Compound  Space group  Theory  Average volume per atom [Å³/atom]  measured
hexagonal ZnTe  P6₃mc  WC  27.9  volume 27.59 Å³/atom (diffraction)